hurlbutite (CaBe2(PO4)2): calculated and measured properties

Density
- calculated, r2SCAN meta-GGA: 2.9 g/cm³
- measured: 2.877 g/cm³ (hurlbutite, single crystal, measured specific gravity)
- measured: 2.88 g/cm³ (hurlbutite, X-ray cell)
- measured: 2.9 g/cm³ (hurlbutite, single crystal)
- measured: 2.899 g/cm³ (hurlbutite, single crystal, from X-ray cell)

Volume
- calculated, r2SCAN meta-GGA: 10.94 Å³/atom
- measured: 10.96 Å³/atom (diffraction)
- measured: 10.93 Å³/atom (diffraction)